Cd4TeS3 (Pmn21, #31)
functional: r²SCAN's bands fitted to HSE06's (with spin-orbit coupling)
input bandgap (HSE06+SOC): 1.84 eV

Dy3GaS6 (Cmc21, #36)
functional: hybrid DFT (HSE06)
remark: 4f levels left out
theoretical band-gap energy: 3.01 eV
experimental value: band gap 2.8 eV (powder, optical absorption edge)

Y2Al3 (Fdd2)
functional: r²SCAN, from the Fermi surface
direction-averaged plasma frequency: 2.67 eV

Sc5Si2Sb2 (Cmce), (100) surface
functional: r²SCAN+rVV10
E_vac − EF: 4.49 eV